Cr3Cu2SbSe8 (R-3m), FM configuration
functional: r2SCAN
magnetic moment: 0.60 μB per atom

VCrRbCl6 (P-31c), under biaxial strain of +0.5% in the (0001) plane
functional: HSE06
magnetic moment: 0.67 μB per atom

PdVSi (Pnma)
functional: HSE03
magnetic moment: 0.69 μB per atom

NbMn2Ga (Fm-3m)
functional: r2SCAN+SOC
magnetic moment: 1.39 μB per atom

NiCd2O3 (P-3m1)
functional: LDA
magnetic moment: 0.33 μB per atom

Fe8Al (I4/mmm)
functional: r2SCAN
magnetic moment: 2.28 μB per atom

MnCdSSe (Pmm2), AFM stacking of FM (010) layers
functional: HSE06
magnetic moment: 0.00 μB per atom

VRbS2O8 (C2/m), with the lattice vectors of KVS2O8
functional: HSE06
magnetic moment: 0.17 μB per atom

CrMoN2 (P4/mmm), at 6 GPa
functional: PBEsol+SOC
magnetic moment: 0.45 μB per atom

LiVS2 (C2/m)
functional: LAK
magnetic moment: 0.00 μB per atom

Al4Fe3Mn2 (P-3m1)
functional: mBEEF
remark: doubtful: the cells may be in different spin or electronic states, so their differences needn't come from the stated change
magnetic moment: 1.33 μB per atom

MgCoV2 (F-43m)
functional: PBEsol+SOC
magnetic moment: 0.73 μB per atom

HoSe (I4/mmm), +2% uniaxial strain along [100]
functional: GAM
magnetic moment: 0.00 μB per atom

MoSbF6 (R-3), with the lattice vectors of MoBiF6
functional: r2SCAN50
magnetic moment: 0.38 μB per atom

CoNiZrHf (F-43m), with the lattice vectors of HfZrRuCo
functional: r2SCAN
magnetic moment: 0.05 μB per atom

CsCl-type BiU
functional: WC
magnetic moment: 1.45 μB per atom

Ni2PdPtMn2 (P4/mmm)
functional: r2SCAN
magnetic moment: 1.68 μB per atom

Cr2Sr3O8 (R-3m)
functional: HSE06
magnetic moment: 0.15 μB per atom
experiment: Cr2Sr3O8 (monoclinic, orbitally ordered, C2/c): saturation moment per atom 0.1515 μB (single crystal, in a saturating field, 1.5 K, pulsed high-field magnetisation)

Pt4FePd3 (P4/mmm), with the lattice vectors of Mn3FePt4
functional: optB88-vdW
magnetic moment: 0.47 μB per atom

CoFeIr8 (Cmmm)
functional: PBEsol
magnetic moment: 0.32 μB per atom

Zr5CrN6 (C2/m)
functional: HSE06
remark: not the ground state
magnetic moment: 0.24 μB per atom

MnIr3Al2 (P-3m1)
functional: PBEsol
magnetic moment: 0.67 μB per atom

NbVBr6 (P-31m), on the lattice of NbVI6
functional: rev-vdW-DF2
magnetic moment: 0.37 μB per atom

NiPdFeCo (P2/m)
functional: PBEsol
magnetic moment: 1.39 μB per atom
experiment: NiPdFeCo (alloy, Fm-3m): saturation moment per atom 1.453 μB (50 K, isothermal magnetization)